Simulation summary

[rVV10] hexagonal CsMnBr₃ (cesium manganese tribromide) (P6₃/mmc): E_form = -1.25 eV atom⁻¹
[RPBE] half-Heusler zirconium nickel tin: E_form = -0.66 eV atom⁻¹
[BLYP] fluorite-type lutetium dihydride: E_form = -0.63 eV atom⁻¹ [experiment: formation enthalpy = -208 kJ/mol]
[SCAN] tetragonal SnF₄ (tin tetrafluoride) (I4/mmm): E_form = -2.59 eV atom⁻¹ [experiment: formation enthalpy = -1188 kJ/mol (298.15 K)]
[MS2] orthorhombic BaHgSe₂ (barium mercury selenide) (Pmc2₁): E_form = -1.26 eV atom⁻¹
[PBE0] Re4Si7 (Cm): E_form = -0.56 eV atom⁻¹
[r2SCAN+D4] CrB-type HfPt: E_form = -1.20 eV atom⁻¹ [experiment: formation enthalpy = -226 kJ/mol (experimental value quoted from Gachon et al.)]
[PBE] monoclinic Nb-Pt compound NbPt₃ (P2₁/m): E_form = -0.67 eV atom⁻¹